DFT results

GGA-PBEsol run on orthorhombic barium indium oxide, -1.5% uniaxial strain along [100] finished: calculated smallest direct gap = 0.997 eV; vs measured: Ba2In2O5 (Ima2): optical gap = 2.94 eV (at an unstated temperature, by diffuse reflectance spectroscopy, on a polycrystal)
GGA-PBEsol run on ordered H2Mg0.5Cd0.5O2, sheet, +1% biaxial strain in its plane finished: electron effective mass = 0.52 electron masses
GGA-PBE run on orthorhombic ordered InAs0.125P0.125Sb0.75 (Imm2), +0.75% uniaxial strain along [100] finished: volume = 34.4 Å³ per atom
MACE-MPA-0 (machine-learned potential) run on monoclinic ordered Sn0.2Ge0.8Se (Cm) finished: volume = 24.6 Å³ per atom